In the lab, LiAlMo2O8 (P-1) shows a volume of 12.83 Å³/atom (diffraction). With r2SCAN, we obtain for the lithium aluminum molybdenum oxide LiAlMo2O8 (P2, no. 3) a volume of 10 Å³ per atom. Calculations on the strontium silver scandium sulfide SrAgScS3 (Cmcm, no. 63) with PBEsol yield a volume of 21 Å³ per atom.